Simulation summary

According to DFT (PBEsol), Li4As3PSe8 (Cm, monoclinic) has a volume of 20.3 Å³ per atom.

At the DFT-LDA level, the (001) surface plane of Na4ZnCdS4 (I222, orthorhombic) (slab thickness = 10.9 Å) shows a computed band gap of 1.92 eV.

According to r2SCAN+SOC, the (100) surface of InGaAlSb3 (Imm2) (11.1 Å film) (remark: doubtful: it includes the strain energy of another functional's geometry) has a surface energy of 0.53 J/m².

According to SevenNet-0 (machine-learned potential), CdZn5Se6 (P3m1, trigonal) has a formation energy of -0.69 eV per atom.

At the PBE+D3(BJ) level, In2SeS (R3m, rhombohedral) shows a volume of 27.4 Å³ per atom.

At the HSE06@PBE level, the (11-20) surface plane of MgPbSSe (R3m, rhombohedral) (slab thickness = 8.1 Å) shows a computed smallest direct gap of 2.708 eV.

According to PBE0@PBE, a free-standing 2D crystal of BN (boron nitride) (P-6m2, hexagonal) (N = 3 layers) has a computed band gap of 6.45 eV. In the lab, BN (P-6m2) shows an optical gap of 6.15 eV (nanostructure, 1 layer, 4 K, deep-UV reflectance contrast).

At the DFT (PBEsol) level, the (111) surface plane of cesium tin(IV) iodide double perovskite (slab thickness = 13.3 Å) shows a mean distance to the nearest neighbour of 3.111 Å, a distance between the film's outermost nuclei of 9.978 Å and a shortest distance between two atoms of 2.857 Å.

According to r2SCAN meta-GGA, Si5C3Ge2 (C2, monoclinic) (remark: doubtful: it includes the strain energy of another functional's geometry) has a formation energy of 0.11 eV per atom.

According to r2SCAN+D3(BJ), the (11-20) surface plane of Ba2Ag2PBi (P-6m2, hexagonal) (slab thickness = 9.4 Å) (remark: doubtful: it includes the strain energy of another functional's geometry) has a surface energy of 0.80 J/m².

According to DFT (PBE), the (10-11) surface of rhombohedral Al4C3 (R-3m) (14.4 Å film) has a surface energy of 1.46 J/m².

According to DFT (PBE), a neutral Sb vacancy (V_Sb) in Al2PSb (P-4m2, tetragonal) (32-atom supercell) has a mean outward shift of the defect site's first shell of neighbours of -0.431 Å and a largest shift of a host atom of 0.648 Å.